Simulation summary

crystal & symmetry & system & method & remark & result & lab value \\
\hline
Zr$_2$Ti$_3$RuN$_6$ & #12 & (010) surface plane, d$_{slab}$ = 4.6 Å & SG4 & doubtful: it includes the strain energy of another functional's geometry & surface formation energy 2.78 J/m2 & - \\
Ca$_2$AsH & #129 & (100) surface plane, d$_{slab}$ = 4.4 Å & r2SCAN meta-GGA & - & electron affinity (EA) 1.44 eV & - \\
Ga$_4$As$_3$Bi & #215 & - & HSE06 hybrid DFT & - & calculated largest gap near E$_F$ 0.284 eV; calculated gap between the highest occupied and lowest unoccupied levels 0.284 eV & - \\
V$_2$MoCo & #225 & neutral cobalt vacancy defect, 32 atoms per supercell, pure elements as reference & r2SCAN+rVV10 & - & defect formation enthalpy ΔH$_f$ 3.37 eV & - \\
Al$_4$Hf$_2$ZrC$_6$ & #160 & nitrogen atom occupying a carbon lattice site (site 2 of 6), site fraction 1/24 & DFT (PBEsol) & - & density of states N(E) averaged over approximately E$_F$ ± 0.4 eV 0.116 states/eV per atom & - \\
Al$_4$As$_3$Sb & #38 & phosphorus atom occupying an antimony lattice site, site fraction 1/4 & SCAN+rVV10 & doubtful: it includes the strain energy of another functional's geometry & energy of substitution -1.22 eV & - \\
rhombohedral double perovskite Ba$_2$BiTaO$_6$ & - & lead atom occupying a bismuth lattice site, site fraction 1/4 & HSE06 hybrid DFT & doubtful: a missing or small moment may come from starting with too little spin, or none & calculated largest gap near E$_F$ 2.136 eV; calculated gap between the highest occupied and lowest unoccupied levels 0.000 eV; net magnetic moment of the simulation cell (spin only) 0.000 μB; largest local magnetic moment (spin contribution) 0.000 μB & Ba2BiTaO6 (R-3): band gap = 3.2 eV (film, 40 nm, optical absorption) \\
Ta2AgAl3 & P63/mmc & - & DFT (PBEsol) & - & density of states N(E) averaged over approximately E$_F$ ± 0.4 eV 0.300 states/eV per atom & - \\
SrBiO$_3$ & #146 & neutral strontium vacancy defect (site 2 of 2), 30 atoms per supercell, pure elements as reference & r2SCAN meta-GGA & - & defect formation enthalpy ΔH$_f$ 7.76 eV & - \\
LaZnAl & #12 & - & BEEF-vdW & - & V/N 23.5 Å3/atom & - \\
TaCo5 & Cmmm & (100) surface, 5.3 Å film & r2SCAN+rVV10 & - & vacuum work function 4.53 eV & - \\
IrNi$_2$Sb$_6$ & #162 & - & r2SCAN meta-GGA & - & V/N 21.6 Å3/atom & - \\
WAlO$_4$ & #65 & - & GAM & - & density of states N(E) averaged over approximately E$_F$ ± 0.4 eV 0.211 states/eV per atom & - \\
Mg$_6$Sn$_5$Bi & #12 & germanium atom occupying a tin lattice site (site 3 of 3), site fraction 1/10 & r2SCAN+SOC & - & density of states N(E) averaged over approximately E$_F$ ± 0.4 eV 0.384 states/eV per atom & - \\
Zr2Se & P63/mmc & - & HSE06 hybrid DFT & - & calculated electronic band gap 0.00 eV & - \\
FeSi-type PdAl & - & iridium atom occupying an aluminum lattice site, site fraction 1/16 & r2SCAN meta-GGA & - & unit-cell parameter a 4.873 Å; mean distance between the dopant and its 7 nearest neighbours 2.727 Å; lattice volume change on a per-atom basis 0.509 % & - \\
Mo4Co3 & Cmmm & neutral Mo-on-Co antisite, 28-atom cell, Co-rich & DFT (PBEsol) & - & defect formation enthalpy ΔH$_f$ 0.83 eV & - \\
TiNbNi$_2$Zn$_2$ & #164 & - & r2SCAN+rVV10 & - & calculated electronic band gap 0.00 eV & - \\
Fe$_5$Ni$_4$Ir$_2$Ga & #1 & - & PET-OMat-S (machine-learned potential) & - & incompressibility 175 GPa & - \\
MgZnSnO4 & Cm & F substituting for O (site 5 of 6), 1 in 16 & HSE06 hybrid DFT & doubtful: it includes the strain energy of another functional's geometry & energy of substitution 0.30 eV & - \\
Ti$_2$FePtN & #65 & - & HSE06 hybrid DFT & - & largest local magnetic moment (spin contribution) 2.931 μB & - \\
Hf$_3$PtS$_8$ & - & neutral hafnium vacancy defect (site 1 of 2) in a sheet, 36-atom supercell & DFT-LDA & - & vacuum work function 6.45 eV & - \\
Sc$_5$Ru$_4$Au & #123 & (110) surface plane, d$_{slab}$ = 9.1 Å & DFT-LDA & - & density of states N(E) averaged over approximately E$_F$ ± 0.2 eV 0.848 states/eV per atom & - \\
CrIr$_3$ & #221 & (111) surface plane, d$_{slab}$ = 4.4 Å & mBEEF & - & total magnetic moment per atom 0.52 Bohr magnetons per atom & - \\